Computed values

MgSb₂O₆ (magnesium antimonate) in Pbcn, #60
functional: r2SCAN+rVV10
volume per atom: 11 Å3/atom
experimental value: MgSb2O6 (P42/mnm): volume = 10.97 Å³/atom (diffraction)

Al₂Ge₂O₇ in P1̄, #2
functional: r2SCAN
direction-averaged CLTE at 300 K (full QHA with r2SCAN): 5.8 10⁻⁶/K
fraction of the positive contribution to thermal expansion canceled by modes with negative Grüneisen parameters at 300 K (r2SCAN): 0.00 %

Ga₂PdO₃ in P2₁, #4
functional: r2SCAN
remark: the magnetic order is undecided
max. atomic moment: 0.42 μ_B
volume magnetization μ0M: 0.06 T
modulus of the electron spin polarization P(EF): 49 %
min(E_non-FM) − EFM: 0.0 meV per magnetic atom

MnYSiO₅ in C2/c, #15
functional: r2SCAN
total magnetic moment per atom: 0.0 Bohr magnetons per atom